We ran r2SCAN+rVV10 on In₂ZrBr₆ (P2₁/c) and found that its V/N is 31.9 Å³/atom.

We ran r2SCAN+D4 on SbCl₃F₂ (I4̄) and found that its V/N is 24.4 Å³/atom. Experiment gives it a volume of 25.94 Å³/atom (diffraction).